Computed values

| compound | space group | case | functional | remark | result | experiment |
|---|---|---|---|---|---|---|
| monoclinic Pt2Pd2GeSi3 | Pm | biaxial ε_∥ = -1%, (001) plane | vdW-DF | - | DOS within ~0.2 eV of E_F 0.297 states/eV per atom | - |
| orthorhombic Nb2W3 | Fmmm | - | rev-vdW-DF2 | - | DOS within ~0.2 eV of E_F 0.511 states/eV per atom | - |
| monoclinic Ni3Bi4 | C2/m | biaxial ε_∥ = +1%, (001) plane | DFT-PBE | - | DOS within ~0.2 eV of E_F 0.509 states/eV per atom; energy difference ΔE with respect to the unstrained lattice 1.283 meV atom⁻¹; mean in-plane stress (negative in compression) 0.948 GPa | - |
| hexagonal SiPb | P63/mmc | - | DFT-r2SCAN | - | DOS within ~0.2 eV of E_F 0.556 states/eV per atom; shear modulus (VRH average) 19.83 GPa; aggregate Young's modulus Y (VRH) 53.02 GPa; elastic constant C11 68.98 GPa; elastic constant C12 39.45 GPa; elastic constant C13 46.63 GPa | - |
| tetragonal ZnSiAs2 | P4/mmm | - | DFT (LDA) | - | DOS within ~0.2 eV of E_F 0.442 states/eV per atom | - |
| tetragonal Hf2CN | P4/mmm | biaxial ε_∥ = -1.6%, (001) plane | revTPSS | - | DOS within ~0.2 eV of E_F 0.213 states/eV per atom; mean carrier speed at the Fermi energy 9.188 10⁵ m/s; mean in-plane stress (negative in compression) -11.65 GPa | - |
| hexagonal RbFeCl3 | P63/mmc | biaxial ε_∥ = +1%, (0001) plane | DFT-PBEsol | - | DOS within ~0.2 eV of E_F 0.965 states/eV per atom; spin polarization near the Fermi level -100 %; largest local magnetic moment (spin contribution) 3.464 Bohr magnetons; energy difference ΔE with respect to the unstrained lattice 0.284 meV atom⁻¹; mean in-plane stress (negative in compression) 0.380 GPa | unstrained RbFeCl3 (P63/mmc): ordered moment = 2 μB (for Fe, 1.6 K, neutron powder diffraction) |
| trigonal Ta2VC3 | P-3m1 | -2.4% uniaxial deformation along [0001] | DFT-PBE | - | DOS within ~0.2 eV of E_F 0.413 states/eV per atom; energy difference ΔE with respect to the unstrained lattice 8.388 meV atom⁻¹; σ_uniaxial (tensile > 0) -10.41 GPa | - |
| tetragonal PdPb2 | I4/mcm | ε_biax = +4.5% in the (001) plane, all other strains zero | DFT-r2SCAN | - | DOS within ~0.2 eV of E_F 0.540 states/eV per atom; energy difference ΔE with respect to the unstrained lattice 43.52 meV atom⁻¹; mean in-plane stress (negative in compression) 5.784 GPa | - |
| orthorhombic TiTaRe2 | Pmmm | biaxial ε_∥ = -1%, (010) plane | DFT-PBE | - | DOS within ~0.2 eV of E_F 0.488 states/eV per atom; mean carrier speed at the Fermi energy 6.160 10⁵ m/s | - |
| tetragonal MnFe2Ni3 | P4/mmm | ε_biax = +1% in the (001) plane, all other strains zero | DFT (LDA) | - | DOS within ~0.2 eV of E_F 1.126 states/eV per atom; spin polarization near the Fermi level 2.37 %; largest local magnetic moment (spin contribution) 2.381 Bohr magnetons; mean in-plane stress (negative in compression) 5.001 GPa | - |
| monoclinic NiZnAl2 | P21/m | biaxial ε_∥ = +1%, (010) plane | DFT-PBE | - | DOS within ~0.2 eV of E_F 0.304 states/eV per atom; energy difference ΔE with respect to the unstrained lattice 1.352 meV atom⁻¹; mean in-plane stress (negative in compression) 1.717 GPa | - |
| tetragonal Sr2ScVO6 | P4/mmm | - | DFT-PBEsol | - | DOS within ~0.2 eV of E_F 0.120 states/eV per atom | - |
| tetragonal CrTiN2 | P4/mmm | +1.2% uniaxial deformation along [001] | DFT-PBEsol | - | DOS within ~0.2 eV of E_F 0.399 states/eV per atom; mean carrier speed at the Fermi energy 4.933 10⁵ m/s; spin polarization near the Fermi level 3.36 %; largest local magnetic moment (spin contribution) 2.309 Bohr magnetons; energy difference ΔE with respect to the unstrained lattice 2.260 meV atom⁻¹; σ_uniaxial (tensile > 0) 6.748 GPa | - |
| Mo2RhPt | Pmm2 | -0.8% biaxial strain in the (100) plane | DFT-PBEsol | - | DOS within ~0.2 eV of E_F 0.837 states/eV per atom; energy difference ΔE with respect to the unstrained lattice 2.154 meV atom⁻¹; mean in-plane stress (negative in compression) -2.994 GPa | - |
| fcc Ir | Fm-3m | - | revTPSS | - | DOS within ~0.2 eV of E_F 0.922 states/eV per atom; mean carrier speed at the Fermi energy 7.770 10⁵ m/s; direction-averaged Drude plasma frequency 10.70 eV; product of resistivity and electron mean free path, averaged over directions 3.686 10⁻¹⁶ Ω m² | Ir (Fm-3m): product of resistivity and mean free path = 3.8 10⁻¹⁶ Ω m² (film, 295 K, by Fuchs' model, Fuchs-Sondheimer fit of resistivity against thickness) |
| trigonal Re2S3Te | P3m1 | - | DFT-PBE | - | DOS within ~0.2 eV of E_F 0.706 states/eV per atom; spin polarization near the Fermi level 18.19 %; largest local magnetic moment (spin contribution) 0.413 Bohr magnetons | - |
| half-Heusler DyPtBi | - | biaxial ε_∥ = +0.5%, (001) plane | DFT-r2SCAN | doubtful: the cells may be in different spin or electronic states, so their differences needn't come from the stated change | DOS within ~0.2 eV of E_F 0.878 states/eV per atom; mean carrier speed at the Fermi energy 1.219 10⁵ m/s; spin polarization near the Fermi level -79.52 %; largest local magnetic moment (spin contribution) 4.857 Bohr magnetons | - |
| hcp Ta | P63/mmc | - | DFT-r2SCAN | - | DOS within ~0.2 eV of E_F 1.238 states/eV per atom; mean carrier speed at the Fermi energy 4.838 10⁵ m/s; energy relative to the body-centred cubic (bcc) structure 294.6 meV atom⁻¹ | - |
| rhombohedral TiBi2AlO6 | R-3 | biaxial ε_∥ = +2.4%, (0001) plane | DFT (LDA) | - | DOS within ~0.2 eV of E_F 0.275 states/eV per atom | - |
| Cu6InBi | Pmm2 | +2.4% biaxial strain in the (001) plane | PBE+SOC | - | DOS within ~0.2 eV of E_F 0.299 states/eV per atom | - |
| MnFe4Co3 | Pm | -1.5% uniaxial strain along [001], other dimensions held | DFT (LDA) | - | DOS within ~0.2 eV of E_F 1.294 states/eV per atom; spin polarization near the Fermi level -3.61 %; largest local magnetic moment (spin contribution) 2.375 Bohr magnetons | - |
| epsilon-TiH2 | - | - | rev-vdW-DF2 | - | DOS within ~0.2 eV of E_F 0.397 states/eV per atom | - |
| tetragonal SrCaRu2O6 | I-42m | - | vdW-DF-C09 | - | DOS within ~0.2 eV of E_F 0.731 states/eV per atom; spin polarization near the Fermi level -12.40 %; largest local magnetic moment (spin contribution) 0.784 Bohr magnetons | - |
| cubic Ni2AgSn | Fm-3m | - | DFT-PBEsol | - | DOS within ~0.2 eV of E_F 0.595 states/eV per atom; mean carrier speed at the Fermi energy 5.927 10⁵ m/s | - |
| tetragonal LaYCu2Sb4 | P4mm | biaxial ε_∥ = +2.4%, (110) plane | r2SCAN+rVV10 | - | DOS within ~0.2 eV of E_F 0.273 states/eV per atom; mean in-plane stress (negative in compression) 3.355 GPa | - |
| orthorhombic Mn2FeCo | Pmmm | biaxial ε_∥ = +0.5%, (001) plane | DFT-r2SCAN | - | DOS within ~0.2 eV of E_F 0.476 states/eV per atom; mean carrier speed at the Fermi energy 2.903 10⁵ m/s; spin polarization near the Fermi level 62.35 %; largest local magnetic moment (spin contribution) 2.864 Bohr magnetons | - |
| tetragonal Hg2SeTe | P4/mmm | - | AM05 | - | DOS within ~0.2 eV of E_F 0.536 states/eV per atom; mean carrier speed at the Fermi energy 7.135 10⁵ m/s | - |
| monoclinic AlW2Mo3 | Pm | biaxial ε_∥ = +2%, (100) plane | DFT (LDA) | - | DOS within ~0.2 eV of E_F 0.594 states/eV per atom | - |
| tetragonal Cd2SSe | P4/mmm | at a pressure of 2 GPa | WC | doubtful | DOS within ~0.2 eV of E_F 0.120 states/eV per atom | - |
| TiSnSe4 | P2/m | -1% biaxial strain in the (100) plane | r2SCAN+D3(BJ) | - | DOS within ~0.2 eV of E_F 0.230 states/eV per atom; energy difference ΔE with respect to the unstrained lattice 1.735 meV atom⁻¹; mean in-plane stress (negative in compression) -1.076 GPa | - |
| cubic NaHg2 | Fd-3m | same cell size and shape as NaAg2 | DFT-PBE | doubtful | DOS within ~0.2 eV of E_F 0.299 states/eV per atom | - |